With OFR2, we obtain for Cu3Ga [Fm-3m] a volume of 12.0 Å³ per atom.

Calculations on cubic MgIrNiIn [F-43m, #216] with rSCAN yield a volume of 15.2 Å³ per atom.

With DFT-PBEsol, we obtain for tetragonal Na2H4InO4Cl [P4/nmm, #129] a volume of 13.1 Å³ per atom.

With HSE12s, we obtain for tetragonal CuAuSn [I4/mmm, #139] ((001)-plane biaxial strain: +3%) a volume of 18.9 Å³ per atom.

Calculations on rutile germania (under uniaxial strain of +1% in the [100] direction) with DFT-PBEsol yield a volume of 9.5 Å³ per atom. Measurements on unstrained GeO2 (P42/mnm) find a volume of 9.20 Å³/atom (diffraction).

With DFT (LDA), we obtain for orthorhombic CsAu2As [Cmcm, #63] a volume of 30.6 Å³ per atom.

With DFT-r2SCAN, we obtain for monoclinic CaTiF5 [C2/c, #15] a volume of 14.9 Å³ per atom. In the lab, CaTiF5 (C2/c) shows a volume of 14.94 Å³/atom (293 K, diffraction).

Calculations on CrPt6Au [P4/mmm] (spins ferromagnetic) with DFT-r2SCAN yield a volume of 15.3 Å³ per atom.